[PBEsol] triclinic BaCu2Sb2Se6 (P-1, #2), (010) surface plane, film thickness 13.6 Å: EA = 4.85 eV
[r²SCAN] tetragonal AlFeO6Sr2 (P4/mmm, #123), substitutional Si impurity at the Al site (SiAl), 1 of 4 replaced (remark: doubtful): electronic DOS in a window of about ±0.4 eV centered on the Fermi energy = 0.236 states/eV per atom, spin polarization P close to the Fermi level = -14.06 %, total spin moment per cell = 14.46 μB
[r²SCAN] tetragonal GaLa2Pd (P4/mmm, #123): average vF = 4.077 10⁵ m/s
[MACE-MPA-0 (machine-learned potential)] Ta2NiAl3 (R-3m): volume per atom = 14.8 Å³ per atom
[r²SCAN] monoclinic AuBa2Cu3P8 (C2, #5): direction-averaged hole mass mh (harmonic mean) = 0.298 mₑ, ΔE_mix vs. Fddd BaAu2P4 and Fddd BaCu2P4 = -0.105 meV/atom
[HSE06] monoclinic Ni5Ta2 (C2/c, #15), neutral Ta interstitial (Ta_i), 28-atom cell, Ni-rich growth conditions (remark: doubtful: it includes the strain energy of another functional's geometry): E_f = 5.45 eV
[vdW-DF2] trigonal GaO3Si (P-31m, #162), (10-11) surface plane, film thickness 10.1 Å: EA = 4.13 eV
[vdW-DF3-opt2] cubic NiTi3 (Pm-3n, #223), substitutional Hf impurity at the Ti site (HfTi), 1 of 24 replaced: electronic DOS in a window of about ±0.4 eV centered on the Fermi energy = 1.335 states/eV per atom
[r²SCAN] monoclinic Fe7Ga3 (C2/m, #12), (100) surface plane, film thickness 12.7 Å: E_surf = 1.88 J m-2
[HSE06] tetragonal AlInSe2 (I4/mcm, #140): calculated band gap = 0.00 eV
[r²SCAN] Ag2ZnSiO4 (I-4): volume per atom = 12.9 Å³ per atom; vs lab value: Ag2ZnSiO4 (Pc): volume 12.98 Å³/atom (diffraction)
[r²SCAN] hexagonal Ge3NiY2 (P6/mmm, #191), substitutional Pt impurity at the Ni site (PtNi), 1 of 4 replaced: energy of substitution = -0.79 eV